[r2SCAN] ZrW₃N₄ (space group Pm3̄m) (remark: without LO-TO splitting): highest zone-center phonon = 503 cm⁻¹
[PBE] IrCu (space group P6̄m2) (remark: without LO-TO splitting): highest zone-center phonon = 233 cm⁻¹
[WC] rock-salt ScN (space group Fm3̄m), (001) in-plane biaxial strain of +2.25%, no out-of-plane cell relaxation (remark: without LO-TO splitting): highest zone-center phonon = 317 cm⁻¹; vs lab value: ScN (Fm-3m): highest zone-centre phonon 340.7 cm⁻¹ (film, spectroscopic ellipsometry)
[PET-OMAD-S (machine-learned potential)] BAl2P2As (space group I-4m2) (remark: without LO-TO splitting): highest zone-center phonon = 629 cm⁻¹